Calculated properties

Compound & Space group & Case & Method & Remark & Result & measured \\
\hline
GeSiO₄(0 1 0) surface & Cc & film thickness 13.3 Å & PBEsol & - & ionization potential 7.5 eV & - \\
monoclinic HfO₂(0 0 1) surface & P2₁/c & film thickness 5.3 Å & PBE & doubtful: a label or description may not fit the structure that was computed & EA 2.8 eV & HfO2 (phase not stated): electron affinity = 2.5 eV \\
In₂AlP₂As(112̄0) surface & P3m1 & film thickness 6.2 Å & PBE & - & ionization potential 5.3 eV & - \\
CSi3 & R3m & (11-20) surface, 3.4 Å film & PBEsol & - & ionization potential 5.0 eV & - \\
TiZrCN & R3m & Hf substituting for Zr, 1 in 7 & WC & doubtful: it includes the strain energy of another functional's geometry & substitution energy -0.2 eV & - \\
alpha-Si3N4 & P31c & C substituting for N (site 4 of 4), 1 in 16 & PBEsol & - & highest spin magnetic moment among all atomic sites 0.228 μB & - \\
alpha-PbO2-type SnO2 & Pbcn & (001) surface, 7.9 Å film & PBEsol & - & computed lowest direct band-gap energy E_dir 0.711 eV & SnO2 (Pbcn): band gap = 3.74 eV (film, optical transmission) \\
tiemannite (HgSe) & - & (1 1 0) surface plane, film thickness 20.0 Å & PBE & - & ionization potential 5.3 eV & HgSe (F-43m): ionisation energy = 5.8 eV (photoelectric threshold) \\